| Crystal | Space group | Case | experimental value | Theory | Remark | Highest-frequency Γ mode without LO–TO splitting [cm^-1] |
|---|---|---|---|---|---|---|
| B₅N₃PAs | Imm2 | +0.75% shear strain between [001] and [100] | - | r²SCAN | without LO-TO splitting | 1039 |
| Ta₂VSiC₄ | P3m1 | - | - | GGA-PBEsol | without LO-TO splitting | 691 |
| V₄PtZn | P4/mmm | - | - | HSE | without LO-TO splitting | 337 |
| NbIr₂Cu | P4/mmm | - | - | HSE | without LO-TO splitting | 212 |
| YNiB2 | Amm2 | at 6 GPa | - | HISS | without LO-TO splitting | 1094 |
| In₃Ga₂Al₂P₇ | I-4m2 | - | - | PET-OMAD-S (machine-learned potential) | without LO-TO splitting | 436 |
| CsKSe | P4₂/mmc | - | - | SG4 | without LO-TO splitting | 116 |
| AgZr4InC2 | P-6m2 | - | - | PET-MAD-S 1.6 (machine-learned potential) | without LO-TO splitting | 543 |
| KBa₂O₆At | R-3 | - | - | PET-MAD-S 1.6 (machine-learned potential) | without LO-TO splitting | 649 |
| ZnSi | R-3m | on the lattice of ZnAl | - | MACE-MPA-0 (machine-learned potential) | without LO-TO splitting | 275 |
| Zr₃MoSi₂ | Fmm2 | - | - | GGA-PBEsol | without LO-TO splitting | 386 |
| Ag₂Rh₅ | I4/mmm | +2% uniaxial strain along [001] | - | PET-OMat-S (machine-learned potential) | without LO-TO splitting | 216 |
| Ba₄Li₃AgSb₄ | Imm2 | - | - | r²SCAN | without LO-TO splitting | 344 |
| Rh₂AgIn₃ | P4/mmm | - | - | GGA-PBEsol | without LO-TO splitting | 179 |
| PdPtAgAl | I4/mmm | on the lattice of PdPtAgGa | - | GGA-PBEsol | without LO-TO splitting | 347 |
| ilmenite-type MgGeO3 | R-3 | -1.5% biaxial strain in the (10-10) plane | unstrained MgGeO3 (R-3): highest zone-centre phonon = 719 cm⁻¹ (powder, 293 K, Raman spectroscopy) | MACE-MPA-0+D3(BJ) (machine-learned potential) | without LO-TO splitting | 702 |
| CaMgAl | P4/nmm | at 2 GPa | - | r²SCAN | without LO-TO splitting | 281 |
| BaCaNi | P2₁/m | -1% uniaxial strain along [100] | - | r²SCAN | without LO-TO splitting | 180 |
| Ti₆PdPt | Pm-3 | +1.5% biaxial strain in the (110) plane | - | r²SCAN | without LO-TO splitting | 297 |
| Ba₂Mn₂FeCoP₄ | C222 | at 9 GPa | - | PET-OMAD-S (machine-learned potential) | without LO-TO splitting | 464 |
| HfZrPtS6 | P3m1 | +1.5% biaxial strain in the (0001) plane | - | HSE06+D3(BJ) | without LO-TO splitting | 365 |
| Y₃Au₃Ag₃Al₂Ga | Imm2 | - | - | GGA-PBEsol | without LO-TO splitting | 223 |
| GaAl₂N₃ | I-4m2 | - | - | GGA-PBEsol | without LO-TO splitting | 765 |
| SiP | R-3m | - | SiP (Cmc21): highest zone-centre phonon = 554 cm⁻¹ (polarised Raman) | optPBE-vdW | without LO-TO splitting | 538 |
| Lu₂ZrIn | P4/mmm | - | - | HISS | without LO-TO splitting | 152 |
| Ga₅AlPN₅ | P3m1 | - | - | GGA-PBEsol | without LO-TO splitting | 722 |
| Cs2SeCl4Br2 | I4/mmm | +3% biaxial strain in the (001) plane | - | r²SCAN | without LO-TO splitting | 257 |
| BePb₂S₃ | Immm | - | - | r²SCAN | without LO-TO splitting | 299 |
| ordered MgSe₀.₇₅Te₀.₂₅ | R3m | - | - | PET-OMat-S (machine-learned potential) | without LO-TO splitting | 313 |
| LaBiGa₂O₆ | Imm2 | - | - | SevenNet-0+D3(BJ) (machine-learned potential) | without LO-TO splitting | 660 |
| ScSe | P-6m2 | - | - | GGA-PBEsol | without LO-TO splitting | 252 |
| γ-Sr₂GeSe₄ | - | -0.75% biaxial strain in the (001) plane | - | r²SCAN | without LO-TO splitting | 286 |